Simulation summary

According to r²SCAN, trigonal MnSnNBi (P3m1) (remark: not the ground state) has a net spin moment of 1.10 Bohr magnetons per atom.
At the GFN1-xTB (tight binding) level, c-BN (-2% (001) biaxial strain) shows an atomic volume of 5.7 Å³/atom. In the lab, unstrained BN (F-43m) shows a volume of 5.91 Å³/atom (diffraction).